PET-OMAD-S (machine-learned potential) predicts that magnesium telluride (MgTe) (Cmc2<sub>1</sub>, orthorhombic) has a volume per atom of 33.3 Å³ per atom. In experiments on MgTe (P63mc), the volume is 33.00 Å³/atom (diffraction).

PBEsol predicts that La1 P2 Ru2 (I4/mmm, tetragonal) has a volume per atom of 17.1 Å³ per atom.

SevenNet-0 (machine-learned potential) predicts that Pt2 Ti1 (Cmmm, orthorhombic) has a volume per atom of 15.7 Å³ per atom.

LDA predicts that Ga2 In1 N3 (I-4m2, tetragonal) has a volume per atom of 12.6 Å³ per atom.

PET-MAD-S 1.6 (machine-learned potential) gives L12 LuPt3 (Pm-3m) a volume per atom of 16.7 Å³ per atom. Measurements on LuPt3 (Pm-3m) find a volume of 16.33 Å³/atom (diffraction).

PBEsol predicts that zinc-blende FeN (F-43m) has a volume per atom of 9.2 Å³ per atom. Experiment gives it a volume of 9.99 Å³/atom (diffraction).

LDA predicts that Ag3Sb (P-3m1) has a volume per atom of 18.8 Å³ per atom. Experiment gives Ag3Sb (Pmm2) a volume of 18.93 Å³/atom (diffraction).

PBE predicts that face-centered cubic elemental ruthenium has a volume per atom of 13.9 Å³ per atom. In experiments on Ru (P63/mmc), the volume is 13.55 Å³/atom (diffraction).